Simulation summary

HSE06+D3 predicts that chalcopyrite CuGaSe2 has an average volume per atom of 21.2 Å^3/atom. As measured, CuGaSe2 (I-42d) has a volume of 21.76 Å³/atom (293 K, diffraction).

r²SCAN+rVV10 gives MnHg8As7P8 in Cm, #8 an average volume per atom of 23.3 Å^3/atom.